ordered Ge0.2Si0.8 [C2/m], (1 0 0) surface, 11.3 Å film, hydrogen-capped | LDA | computed smallest direct gap: 1.086 eV
Al3P2As [I-4m2], (1 0 0) surface, 3.9 Å film | PBEsol | computed smallest direct gap: 2.129 eV
InRbTe2, (101) thin film, about 8 Å thick, with Cs for the outermost Rb | HSEsol | computed smallest direct gap: 2.253 eV
ordered Hf0.5Ti0.5O2 [Pmc21], (1 1 0) surface, 3.6 Å film | PBE | computed smallest direct gap: 3.715 eV
Cd5S3SeTe [R3m], (11-20) surface, 8.5 Å film | HSE06 | computed smallest direct gap: 2.274 eV
wurtzite GaAs [P63mc], (10-10) surface, 7.0 Å film | LDA | computed smallest direct gap: 1.183 eV; vs experimental value: bulk GaAs (zincblende, F-43m): band gap 1.42 eV (300 K, spectroscopic ellipsometry)
Y3C2Br [P-3m1] | LDA (remark: doubtful: the gap is so narrow that the bands may be crossed or inverted) | computed smallest direct gap: 0.057 eV
Mg3Zn2O5 [C2/m] | TPSS | computed smallest direct gap: 3.424 eV
InBAsP [Pmn21], (1 0 0) surface, 3.7 Å film | HSE06@PBE | computed smallest direct gap: 2.234 eV
2H-tin disulfide, two-dimensional (2D) nanosheet, 5 layers | HSEsol | computed smallest direct gap: 2.409 eV; vs experimental value: bulk SnS2 (P-3m1): smallest direct gap 2.88 eV (optical measurement)
β-silicon nitride | PBE+D3 | computed smallest direct gap: 4.525 eV; vs experimental value: Si3N4 (γ, spinel, Fd-3m): band gap 5.05 eV
α-cristobalite-like carbon dioxide [P41212], (0 0 1) surface, 9.9 Å film | BLYP | computed smallest direct gap: 5.738 eV
zinc-blende indium nitride, (1 1 0) surface, 5.3 Å film | revPBE+D3(BJ) | computed smallest direct gap: 0.864 eV; vs experimental value: bulk InN (zincblende, F-43m): band gap 0.61 eV (direct)
rutile hafnium oxide, (1 0 0) surface, 4.8 Å film | PBE | computed smallest direct gap: 4.602 eV; vs experimental value: bulk HfO2 (monoclinic, P21/c): smallest direct gap 5.61 eV (powder, 300 K, diffuse reflectance)
magnesium telluride [P63mc], (10-10) surface, 12.0 Å film | vdW-DF-cx | computed smallest direct gap: 2.026 eV; vs experimental value: bulk MgTe (F-43m): band gap 3.5 eV (quoted in the Experimental column of Table 1)
ordered Mg0.5Hg0.5Te [R3m] | HSE06@PBE | computed smallest direct gap: 0.948 eV
BiSbSTe2 [R3m], two-dimensional (2D) nanosheet, 2 layers | LDA (VWN) | computed smallest direct gap: 0.550 eV
C40 chromium disilicide [P6222] | PBE | computed smallest direct gap: 0.512 eV; vs experimental value: smallest direct gap 0.67 eV (optical absorption)
ordered InP0.5Sb0.5 [P3m1], (11-20) surface, 6.7 Å film | PBE | computed smallest direct gap: 1.090 eV
zinc-blende Si0.5Ge0.5, (1 1 0) surface, 9.8 Å film, hydrogen-capped | PBE | computed smallest direct gap: 1.086 eV
cerussite (lead carbonate) [Pnma], (0 1 0) surface, 5.2 Å film | PBE | computed smallest direct gap: 3.798 eV; vs experimental value: bulk PbCO3 (Pnma): band gap 4.4 eV
magnesium metagermanate [C2/m] | WC | computed smallest direct gap: 2.400 eV; vs experimental value: MgGeO3 (Pbca): optical gap 5.68 eV (polycrystal, 295 K, diffuse reflectance)
HgCd2S2Se [Cm], (0 1 0) surface, 8.3 Å film | HSE06@PBE | computed smallest direct gap: 2.047 eV
tetragonal tin monoxide, two-dimensional (2D) nanosheet, 3 layers | LDA | computed smallest direct gap: 1.857 eV; vs experimental value: bulk SnO (P4/nmm): smallest direct gap 2.5 eV
ordered PbS0.5Se0.5 [P4mm], (1 1 0) surface, 9.2 Å film | HSE06 | computed smallest direct gap: 1.344 eV; vs experimental value: bulk PbS0.5Se0.5 (alloy, Fm-3m): band gap 0.33 eV (300 K)
AlGa2In2As5 [Cm], (0 1 0) surface, 6.2 Å film | PBEsol | computed smallest direct gap: 0.612 eV
zinc silicon nitride [R3m] | PBEsol | computed smallest direct gap: 0.730 eV
wurtzite zinc sulfide [P63mc], (11-20) surface, 3.8 Å film | LDA | computed smallest direct gap: 2.964 eV; vs experimental value: bulk ZnS (2H, P63mc): band gap 3.91 eV (2 K, gap at Gamma)
rutile germanium dioxide, (1 0 0) surface, 13.3 Å film | HSE06@PBE | computed smallest direct gap: 3.751 eV; vs experimental value: bulk GeO2 (rutile, P42/mnm): band gap 4.6 eV
SnGeBi4Te8 [C2/m], two-dimensional (2D) nanosheet, 1 layer | HSE06@PBE | computed smallest direct gap: 1.290 eV
HfZrP2Cl2 [Pm], sheet, 1 layer | PBE+D3(BJ) | computed smallest direct gap: 2.031 eV
In6TeSSe4 [Cm], sheet, 1 layer | PBEsol+D3(BJ) | computed smallest direct gap: 1.324 eV